ScAlN2 (P4/mmm), +1.6% biaxial strain in the (001) plane
functional: HSE06 hybrid DFT
computed E_g: 1.86 eV

aluminum orthoniobate (F-43m, No. 216)
functional: DSH
computed E_g: 9.41 eV

AgPN2 (I-42d, No. 122), 4 GPa
functional: HSE06 hybrid DFT
computed E_g: 3.49 eV

InGa2Al2P5 (Imm2)
functional: DFT-LDA
computed E_g: 1.43 eV

ilmenite magnesium titanium trioxide
functional: r2SCAN meta-GGA
computed E_g: 4.06 eV
measured: band gap 3.7 eV (geikielite)

Cd4Bi2O (I4/mmm, No. 139)
functional: DFT-LDA
computed E_g: 0.00 eV

Na2Li2HfO4 (C2/m)
functional: RS-DDH+SOC
computed E_g: 6.25 eV

ilmenite-type MnNiO3 (R-3, No. 148), (0001) plane strained biaxially by -1%
functional: MGGAC
computed E_g: 2.23 eV
measured: MnNiO3 (rhombohedral, R-3): band gap 2.2 eV (nanostructure, UV-visible absorption)

CsRb2Ir3S6 (Cm, No. 8), (001) plane strained biaxially by -1%
functional: DFT (PBEsol)
computed E_g: 1.20 eV

CsLiZnF6 (P312, No. 149)
functional: PBEsol+D3(BJ)
computed E_g: 0.00 eV

GaSb3Se4Te2 (R3m), +1.6% biaxial strain in the (0001) plane
functional: HSE06 hybrid DFT
computed E_g: 0.28 eV

MgGa2PbN4 (I-42m, No. 121)
functional: LC-ωPBE
computed E_g: 6.52 eV